At the GGA-PBEsol level, InScNP [R3m] shows a formation enthalpy of -0.65 eV/atom.
At the LDA level, a two-dimensional crystal of Sn2PbGeSe4 (remark: doubtful) shows a formation enthalpy of -0.28 eV/atom.
According to PET-OMat-S (machine-learned potential), RuCoSi2 [P4/mmm] has a formation enthalpy of -0.50 eV/atom.
At the GGA-PBEsol level, InGa2AlAs3N [Cm] shows a formation enthalpy of -0.25 eV/atom.
At the r²SCAN level, MgCdZn2O4 [Amm2] shows a formation enthalpy of -1.77 eV/atom.
According to PBE+D4, In3GaSe4 [Cm] (remark: doubtful: it includes the strain energy of another functional's geometry) has a formation enthalpy of -0.49 eV/atom.
At the r²SCAN+D3(BJ) level, willemite-II Si3N4 [I-43d] (remark: doubtful: it includes the strain energy of another functional's geometry) shows a formation enthalpy of -1.25 eV/atom. When Si3N4 (P63) is measured, the formation enthalpy is -828 kJ/mol (powder, 298.15 K, fluorine combustion calorimetry).
According to MACE-MPA-0 (machine-learned potential), MgZnSi2O6 [Cm] has a formation enthalpy of -2.62 eV/atom.